Simulation summary

DFT (r2SCAN) gives ordered RbAuSe<sub>0.5</sub>Te<sub>0.25</sub>S<sub>0.25</sub> in Imm2 (at 6 GPa) a lattice constant a of 6.299 Å, a lattice constant b of 12.53 Å, a lattice constant c of 8.163 Å, a density of 7.460 g/cm³, a mean distance to the nearest neighbour of 2.673 Å and a shortest distance from Te to its first shell of neighbours of 2.566 Å.
DFT (r2SCAN) gives LaInO3 in R-3c an energy of formation of -2.76 eV per atom.
hybrid DFT (HSE06) gives Ag2HgSnS2Se2 in Fmm2 (remark: doubtful: it includes the strain energy of another functional's geometry) an energy of formation of -0.32 eV per atom.
MACE-MPA-0 (machine-learned potential) predicts that Al<sub>2</sub>Pd in Fm-3m has a lowest optical phonon at the zone centre (negative if imaginary) of 224.5 cm⁻¹.
HSE06+D3 predicts that GaSbSe<sub>4</sub> in P-42c has a lowest optical phonon at the zone centre (negative if imaginary) of 35.99 cm⁻¹.
hybrid DFT (HSE06) predicts that AuGeSb in P3m1 has a volume of 21.8 Å³ per atom.
DFT-PBEsol predicts that Na<sub>2</sub>Ge<sub>2</sub>O<sub>5</sub> in C2/m has a lowest optical phonon at the zone centre (negative if imaginary) of -126.1 cm⁻¹, a mean electronic relative permittivity of 3.235 and a long-wavelength refractive index (mean over directions) of 1.798.
DFT (r2SCAN) gives ordered In<sub>0.75</sub>Ga<sub>0.25</sub>P in P3m1 (remark: without LO-TO splitting) a top optical phonon of 362 cm⁻¹.
hybrid DFT (HSE06) predicts that PdRuGe<sub>2</sub> in P4/mmm has a volume of 14.4 Å³ per atom.
PET-OMAD-S (machine-learned potential) gives Ti<sub>4</sub>HfSc in P-6 (remark: doubtful: the cell and its end members may not have kept one structure) an energy of mixing from ScTi5 and ScHf5 in the P-62m structure of 20.29 meV/atom.
r2SCAN+D3(BJ) gives Mg2SnS3O in Cm (+5.4% shear strain between [001] and [010]) an energy relative to the unstrained cell of 3.696 meV/atom and a shear stress of 1.047 GPa.
PET-OMat-S (machine-learned potential) gives AgCoSc<sub>2</sub> in P4/mmm (remark: doubtful: it relaxed to a cell whose proportions differ from the given one's by over 8%) an energy of formation of -0.34 eV per atom.
r2SCAN+D3(BJ) gives NOF in P2<sub>1</sub>2<sub>1</sub>2<sub>1</sub> (at 1.5 GPa) (remark: doubtful: it relaxed to a cell whose proportions differ from the given one's by over 8%; without LO-TO splitting) a top optical phonon of 2146 cm⁻¹.
DFT (r2SCAN) predicts that rhombohedral LiIrSe2 in R-3m (+1.5% equibiaxial strain in (11-20)) (remark: without LO-TO splitting) has a top optical phonon of 210 cm⁻¹.
DFT-PBEsol predicts that ordered Sr<sub>2</sub>MgSb<sub>0.5</sub>As<sub>1.5</sub> in Cm (remark: doubtful) has a static permittivity of 15.8.
DFT-PBEsol gives chalcopyrite GaAgSe<sub>2</sub> (at 1.5 GPa) a volume of 23.7 Å³ per atom. Measurements on GaAgSe2 (I-42d) at ambient pressure find a volume of 24.42 Å³/atom (diffraction).
DFT-PBEsol gives AgYTe<sub>2</sub> in C2/m (remark: doubtful: it relaxed to a cell whose proportions differ from the given one's by over 8%) a static permittivity of 27.7.
MACE-MPA-0 (machine-learned potential) predicts that Rb<sub>2</sub>GeClBr<sub>3</sub> in Immm (remark: without LO-TO splitting) has a top optical phonon of 117 cm⁻¹.
sX-LDA gives CsCl-type CsAu in Pm-3m a calculated smallest direct gap of 1.270 eV.
DFT (LDA) predicts that WBi<sub>6</sub>O<sub>12</sub> in R-3 (remark: doubtful: it includes the strain energy of another functional's geometry) has an energy of formation of -1.76 eV per atom.
DFT-PBEsol predicts that Sb<sub>4</sub>O<sub>7</sub> in P-1 has a volume of 14.6 Å³ per atom.
DFT (r2SCAN) gives Al<sub>2</sub>CuPt<sub>3</sub> in P3m1 (+2.4% biaxial strain in the (0001) plane) a lattice constant a of 2.901 Å, a lattice constant c of 12.42 Å, a density of 12.89 g/cm³, a mean distance to the nearest neighbour of 2.546 Å, a shortest distance from Cu to its first shell of neighbours of 2.605 Å and a longest distance from Cu to its first shell of neighbours of 2.901 Å.
hybrid DFT (HSE06) predicts that ordered Mg<sub>0.25</sub>Hg<sub>0.75</sub>S in P-43m has a calculated smallest direct gap of 1.357 eV.
SevenNet-l3i5 (machine-learned potential) predicts that alpha-VSr<sub>2</sub>O<sub>4</sub> (remark: without LO-TO splitting) has a top optical phonon of 554 cm⁻¹. In experiments on it, the highest zone-centre phonon is 605 cm⁻¹ (polycrystal, 280 K, Lorentz fit to infrared reflectivity).
r2SCAN+SOC gives NbV<sub>4</sub>B<sub>4</sub> in I4/m a density of states within about 0.2 eV of the Fermi level of 0.471 states/eV per atom.
rev-vdW-DF2 predicts that CdI2-type SiS<sub>2</sub> has a mean lattice thermal conductivity at 300 K of 22.30 W/(m K), a lattice thermal conductivity across the c axis at 300 K of 32.11 W/(m K) and a mean lattice thermal conductivity at 300 K with a single isotope of each element of 22.60 W/(m K).
HSE12s+SOC predicts that RhPt<sub>3</sub> in Pm-3m (at 2 GPa) (remark: doubtful) has a mean Fermi velocity of 3.125 10⁵ m/s.
DFT-PBEsol gives MoV<sub>2</sub>TaO<sub>6</sub> in R3 (at 5 GPa) (remark: doubtful: it relaxed to a cell whose proportions differ from the given one's by over 8%) a largest spin moment on one atom of 1.473 μB.
TM predicts that V5Fe in P4/mmm has a volume of 12.6 Å³ per atom.
MACE-MPA-0 (machine-learned potential) predicts that YGe<sub>3</sub> in Cmcm (+0.8% biaxial strain in the (010) plane) (remark: without LO-TO splitting) has a top optical phonon of 199 cm⁻¹.
r2SCAN+D3(BJ)+SOC gives HfSSe in P3m1 a volume of 23.7 Å³ per atom.
DFT-PBEsol predicts that AlMoTi<sub>2</sub> in P4<sub>2</sub>/mmc has a lowest optical phonon at the zone centre (negative if imaginary) of 104.1 cm⁻¹.